r²SCAN predicts that MnRuAs2 (Pmn21, no. 31) has a bulk modulus of 119 GPa. rev-vdW-DF2 predicts that KSnBr2F (P21/m) has a calculated least direct gap of 2.80 eV. r2SCAN+rVV10 predicts that the (115) surface of ScTiGe4 (Amm2) has a surface energy of 1.46 J/m2. r2SCAN+rVV10 gives LiGaS2 (I-42d) a volume of 19.7 Å³/atom. In the lab, LiGaS2 (Pna21) shows a volume of 20.01 Å³/atom (diffraction). r²SCAN gives Zr2TaC2 (Pmmm, no. 47) a volume of 14.6 Å³/atom. r²SCAN predicts that delafossite LuAgO2 has a volume of 15.7 Å³/atom. r²SCAN predicts that the (010) surface of Zr4ReO3(PO4)(P2O7)3 (P1) has a surface energy of 0.79 J/m2. r2SCAN+rVV10 predicts that a (11-20) slab of Nb3S4 (P63/m, no. 176) has a work function of 4.75 eV. HSE predicts that ZnAlAsSe (R3m, no. 160) has a complexity factor of the holes in HSE06 of 1.1, a hole mass in HSE06, in the lightest direction of 0.38 mₑ, a hole mass in HSE06, in the heaviest direction of 1.56 mₑ, a least vertical distance from the holes' band to the next, near its edge, in HSE06 of 0.08 eV, an assured complexity factor of the holes in HSE06 of 1.1 and an assured density-of-states mass of the holes in HSE06 of 0.53 mₑ. r2SCAN+rVV10 predicts that ordered Hf0.75Zr0.25O2 (P1, no. 1) has a shear modulus of 118 GPa and a Young's modulus of 302 GPa. HSEsol predicts that Mg16Sn16BiAs16P15 (C2, no. 5) has a calculated band gap of 1.51 eV. r²SCAN predicts that CaSmGa (P63/mmc, no. 194) has a formation energy of -0.51 eV/atom. r²SCAN gives CaMg2Bi2 (P-3m1, no. 164) a shear modulus of 26 GPa and a Young's modulus of 64 GPa. r²SCAN gives Ca5Ir3O12 (P-62m) an elongation of the equilibrium shape of 1.29, a flatness of the equilibrium shape of 1, a share of the equilibrium shape on its main form of face of 53 %, a mean surface energy of the equilibrium shape of 1.10 J/m², a formation energy of a 5 nm particle of -2.052 eV per atom and a sphericity of the equilibrium shape of 0.93. r2SCANh gives Au8Sc7CrS16 (R-3m) a density of 5.72 g/cm³ and an energy above competing phases of 28 meV/atom. G0W0 from r2SCAN, with the vacuum from r2SCAN predicts that a (100) slab of Aurivillius-phase SrBi2Ta2O9 (Cmc21, no. 36) has an ionisation energy by G0W0 of 8.88 eV and an electron affinity by G0W0 of 4.70 eV. Measurements on SrBi2Ta2O9 (Cmc21) find an electron affinity of 3.4 eV (film, XPS). r²SCAN gives ErNiSi3 (Cmmm, no. 65) a bulk modulus of 133 GPa. r²SCAN gives the (10-10) surface of η-MgZn2 (P63/mmc) (remark: on (10−10), C next to Mg, H to Mg and Zn) a barrier to splitting gaseous CH4 in r2SCAN of 1.602 eV and a transition-state energy for splitting CH4 in r2SCAN of 1.60 eV. r²SCAN gives the (10-14) surface of LiSr3RuO6 (R-3c) a surface energy of 1.19 J/m2. r2SCAN+rVV10 gives Al2SiTe (I-42d, no. 122) a formation energy of -0.18 eV/atom. r2SCAN+rVV10 gives CaGaGe (P63/mmc, no. 194) a bulk modulus of 56 GPa. a fit to the RPA's screening (on r2SCAN's bands) predicts that Mg2SnSe4 (Pnma, no. 62) has an inverse range of the screening of 1.18 Å⁻¹. r²SCAN gives ordered In0.5Ga0.5As0.5P0.5 (R3m, no. 160) a net magnetic moment of 0.00 μB/atom. r²SCAN gives Sm2GeB2O8 (Pbcn, no. 60) a density of 6.13 g/cm³ and an energy above competing phases of -14 meV/atom.